Simulation summary

Calculations on In₃P₂As [P3̄m1] (uniaxially strained by -0.5% along [0001]) with DFT-PBEsol yield a volume of 21.0 Å³/atom.
Calculations on D022 VNi3 [I4/mmm] with DFT-PBEsol yield a volume of 10.8 Å³/atom. As measured, it has a volume of 11.31 Å³/atom (diffraction).
With DFT-HSE06, we obtain for SrMgPd₂Zn₂ [P3̄m1] a volume of 20.7 Å³/atom.
With DFT-PBEsol, we obtain for AlSiP [P3m1] (biaxially strained by -4.5% in the (0001) plane) a volume of 19.1 Å³/atom.
With r²SCAN+D3(BJ), we obtain for C₃BrN [P2₁/m] (at 2 GPa) a volume of 16.2 Å³/atom.
Calculations on Ga3BN3P [P3m1] with DFT-PBEsol yield a volume of 11.5 Å³/atom.
With DFT (LDA), we obtain for VMo2TaS8 [Pmm2] a volume of 16.9 Å³/atom.
With DFT-r2SCAN, we obtain for Al₇P₂As₃Sb₂ [R3m] (biaxially strained by +1.5% in the (101̄0) plane) a volume of 24.4 Å³/atom.